First-principles data

Crystal, Space group, measured, Method, Remark, Result
Ba2CdGa7, P-4m2, -, r2SCAN meta-GGA, -, magnetic moment 0.00 μ_B/atom
Pa2Co6B, Fm-3m, -, r2SCAN meta-GGA, -, bulk modulus B0 209 GPa
SmCrO3, Pnma, -, Boltzmann equation in r2SCAN+U, without scattering by spins, "lattice thermal conductivity anisotropy κ_max/κ_min at 300 K (r2SCAN+U, BTE) 1.13; lattice thermal conductivity along the least conductive direction at 300 K (BTE, r2SCAN+U) 8.63 W/(m·K); κl,avg at T = 300 K from r²SCAN+U 9.39 W/(m·K)"
zircon-type terbium chromate(V), -, "TbCrO4 (I41/a): ordered moment 8.97 μB (for Tb, at 2 K, by neutron diffraction, on a powder)", r2SCAN meta-GGA, 4f moments left out, largest atom-resolved magnetic moment 0.81 μ_B; μ_0M_s 0.15 T; ferromagnetic stabilization energy relative to the lowest competing magnetic order 15 meV per magnetic atom